Computed values

Al4NSb3 [I-42m], +4.5% uniaxial strain along [110]
functional: LDA
remark: without LO-TO splitting
ω_max(Γ): 559 1/cm

intermetallic HfCu3 [Pm-3m], on the lattice of VCu3
functional: rVV10
remark: without LO-TO splitting
ω_max(Γ): 237 1/cm

ZrTe2 [Fd-3m]
functional: MACE-MPA-0 (machine-learned potential)
remark: without LO-TO splitting
ω_max(Γ): 191 1/cm

NiAs-type PtSn [P63/mmc]
functional: SOGGA
remark: without LO-TO splitting
ω_max(Γ): 196 1/cm

ytterbium nickel silicide (YbNi2Si2) [I4/mmm], +1.5% biaxial strain in the (100) plane
functional: GGA-PBEsol
remark: without LO-TO splitting
ω_max(Γ): 375 1/cm

B3PAsSb [P3m1], -1.5% biaxial strain in the (0001) plane
functional: PET-MAD-S 1.6 (machine-learned potential)
remark: without LO-TO splitting
ω_max(Γ): 808 1/cm

calcium silver arsenide (CaAgAs) [I4/mmm]
functional: r²SCAN
remark: without LO-TO splitting
ω_max(Γ): 193 1/cm

rocksalt YN, -3% uniaxial strain along [001]
functional: PET-OMAD-S (machine-learned potential)
remark: without LO-TO splitting
ω_max(Γ): 340 1/cm

BaGeO3 [R-3]
functional: r²SCAN
remark: without LO-TO splitting
ω_max(Γ): 695 1/cm

NiWO4 [P2/c], -2% biaxial strain in the (001) plane
functional: SevenNet-0 (machine-learned potential)
remark: not the ground state; without LO-TO splitting
ω_max(Γ): 838 1/cm
measured: unstrained NiWO4 (monoclinic wolframite, P2/c): highest zone-centre phonon 892 cm⁻¹ (single crystal, 300 K, polarized Raman scattering)

intermetallic SrNi [P63/mmc]
functional: HSE
remark: without LO-TO splitting
ω_max(Γ): 236 1/cm

intermetallic RhAgCu2 [Fm-3m]
functional: GGA-PBEsol
remark: without LO-TO splitting
ω_max(Γ): 216 1/cm

zinc-blende CdS [F-43m]
functional: GGA-PBEsol
remark: without LO-TO splitting
ω_max(Γ): 233 1/cm
measured: CdS (F-43m): highest zone-centre phonon 246 cm⁻¹ (film, 4.1 nm, 100 K, in situ resonant Raman)

lead silicide (Pb5Si3) [Amm2]
functional: GGA-PBEsol
remark: without LO-TO splitting
ω_max(Γ): 445 1/cm

gallium telluride (Ga2Te5) [I4/m], +2.25% uniaxial strain along [100]
functional: MACE-MPA-0 (machine-learned potential)
remark: without LO-TO splitting
ω_max(Γ): 203 1/cm

NiMn [R-3m]
functional: GGA-PBEsol
remark: without LO-TO splitting
ω_max(Γ): 315 1/cm

CaLi2SiSe4 [I-4]
functional: GGA-PBEsol
remark: without LO-TO splitting
ω_max(Γ): 406 1/cm

cadmium mercury zinc selenide (CdHgZnSe3) [Imm2]
functional: Stillinger-Weber (force field)
remark: without LO-TO splitting
ω_max(Γ): 307 1/cm

SnLi2GeAs2 [P1]
functional: MACE-MPA-0 (machine-learned potential)
remark: without LO-TO splitting
ω_max(Γ): 326 1/cm

HfIn2Br2I4 [C2/m]
functional: HSE
remark: without LO-TO splitting
ω_max(Γ): 202 1/cm

BaB2PbO6 [R-3]
functional: GGA-PBEsol
remark: without LO-TO splitting
ω_max(Γ): 1199 1/cm

1T-NbSe2 [P-3m1], at 8 GPa
functional: rVV10
remark: without LO-TO splitting
ω_max(Γ): 312 1/cm

intermetallic TaNbCu3Al3 [P4mm], +3% biaxial strain in the (001) plane, other dimensions held
functional: HSE
remark: without LO-TO splitting
ω_max(Γ): 301 1/cm

RbIBr2 [R-3m]
functional: LDA
remark: without LO-TO splitting
ω_max(Γ): 172 1/cm